Computed values

Within PET-OMat-S+D3(BJ) (machine-learned potential), Ba₂MgO₆U (Fm3̄m, no. 225) (under biaxial strain of +1% in the (111) plane) is found to have an average volume per atom of 15.1 Å3/atom.
Within r2SCAN, GeS₂Sc₂Te₂ (Imm2, no. 44) (-0.75% strain applied along the [010] axis) is found to have an average volume per atom of 25.0 Å3/atom.
Within GAM, BaCl₄Pb (P4/mmm, no. 123) is found to have an average volume per atom of 32.2 Å3/atom.
Co₂Fe₃IrRh₂ (Fmmm, no. 69) was studied in PBEsol, where its average volume per atom equals 12.0 Å3/atom.
Within PBEsol, As₂CuSrZn (I4̄m2, no. 119) is found to have an average volume per atom of 19.8 Å3/atom.
Within PET-OMat-S (machine-learned potential), FeMg₆O₂S₆ (I4/mmm, no. 139) is found to have an average volume per atom of 16.9 Å3/atom.
Within PBEsol, CuGaOSe (P3m1, no. 156) (under 7.5 GPa pressure) is found to have an average volume per atom of 15.4 Å3/atom.
Cd₃Se₅TeZn₃ (P3m1, no. 156) was studied in LDA+U, where its average volume per atom equals 25.1 Å3/atom.
Au₅Co₄In (P4/mmm, no. 123) was studied in r2SCAN (remark: doubtful: it relaxed to a cell whose proportions differ from the given one's by over 8%), where its average volume per atom equals 15.8 Å3/atom.
Within r2SCAN, As₄BIn₃ (Cm, no. 8) is found to have an average volume per atom of 24.3 Å3/atom.
Within PBEsol, Ga4Al4P5As3 (Pmm2) is found to have an average volume per atom of 21.2 Å3/atom.
NO₃Sr₂Ta (Immm, no. 71) (under biaxial strain of -1.5% in the (001) plane) was studied in PET-OMat-S (machine-learned potential), where its average volume per atom equals 14.7 Å3/atom.
Within PBEsol, Ni₃PtV₆ (Amm2, no. 38) (under 12 GPa pressure) is found to have an average volume per atom of 11.7 Å3/atom.
Within PBEsol, AlGaInN₄Sc (Pm, no. 6) is found to have an average volume per atom of 12.8 Å3/atom.
KPbGeO3F (P-6m2) was studied in SevenNet-l3i5 (machine-learned potential), where its average volume per atom equals 20.2 Å3/atom.
Hf₃NiSb₂Zr₃ (P6̄2m, no. 189) was studied in r2SCAN+rVV10, where its average volume per atom equals 20.7 Å3/atom.
Within r2SCAN+SOC, SiTi₅ (Cmmm, no. 65) is found to have an average volume per atom of 16.1 Å3/atom.
Zr2NbFe2 (Immm) was studied in PBEsol, where its average volume per atom equals 16.5 Å3/atom.
NpCuPO (P4/nmm) (+1.6% uniaxial strain along [001]) was studied in PBEsol, where its average volume per atom equals 14.0 Å3/atom. As measured, unstrained NpCuPO (P4/nmm) has a volume of 14.57 Å³/atom (100 K, diffraction).
MnO₃Ti (R3c, no. 161) (under biaxial strain of -0.8% in the (0001) plane) was studied in MACE-MPA-0 (machine-learned potential), where its average volume per atom equals 11.4 Å3/atom. In experiments on unstrained MnO3Ti (R-3), the volume is 10.89 Å³/atom (diffraction).
Within PBEsol, La₂MgO₄ (Cmce, no. 64) is found to have an average volume per atom of 13.5 Å3/atom.
Within PBEsol, Mg2AlSbN4 (Pmn21) is found to have an average volume per atom of 12.6 Å3/atom.
Within rev-vdW-DF2, CF₅NS₂ (P1̄, no. 2) (under 3 GPa pressure) is found to have an average volume per atom of 12.7 Å3/atom. As measured, CF5NS2 (P-1) at ambient pressure has a volume of 15.72 Å³/atom (diffraction).
Cu₂Se₂TeTi (Imm2, no. 44) was studied in PBEsol, where its average volume per atom equals 22.7 Å3/atom.
Within MEAM (force field), Pt₃V₂ (Immm, no. 71) (under biaxial strain of -1.5% in the (100) plane) is found to have an average volume per atom of 13.9 Å3/atom.
CdHgSeTe (Pmm2, no. 25) (under biaxial strain of +2% in the (010) plane) was studied in LAK, where its average volume per atom equals 35.1 Å3/atom.
Within r2SCAN+rVV10, Si₂Zr (Cmcm, no. 63) is found to have an average volume per atom of 16.6 Å3/atom. In the lab, it shows a volume of 16.79 Å³/atom (diffraction).
Within PET-OMat-S (machine-learned potential), AlN₄P₄Sb₇ (P3m1, no. 156) is found to have an average volume per atom of 25.7 Å3/atom.
Within MACE-MPA-0+D3(BJ) (machine-learned potential), R-Nb₂O₅ (C2/m, no. 12) (under biaxial strain of -1% in the (010) plane) is found to have an average volume per atom of 14.3 Å3/atom. As measured, unstrained Nb2O5 (C2/m) has a volume of 14.64 Å³/atom (diffraction).
AgAsCa (P6̄m2, no. 187) was studied in LDA, where its average volume per atom equals 21.5 Å3/atom. As measured, AgAsCa (P-62m) has a volume of 21.32 Å³/atom (diffraction).
Within HSEsol, AgPdV₂ (P4/mmm, no. 123) is found to have an average volume per atom of 13.9 Å3/atom.
HfO₈Ti₂Zr (Cm, no. 8) (under biaxial strain of -2.4% in the (001) plane) was studied in SevenNet-l3i5 (machine-learned potential), where its average volume per atom equals 13.0 Å3/atom.